Calculated properties

Within DFT (PBEsol), FeTa2 (I4/mcm) is found to have a compression modulus of 237 GPa.
Measurements on CrB2 (P6/mmm) find a bulk modulus of 240.2 GPa (single crystal, 300 K, rectangular parallelepiped resonance). Within r2SCAN meta-GGA, CrB2 (R-3m) is found to have a compression modulus of 281 GPa.
WSrBa2O6 (C2/m) was studied in r2SCAN meta-GGA, where its compression modulus equals 114 GPa.
Within r2SCAN meta-GGA, Os2Re2MoTi11B16 (Pmm2) is found to have a compression modulus of 269 GPa.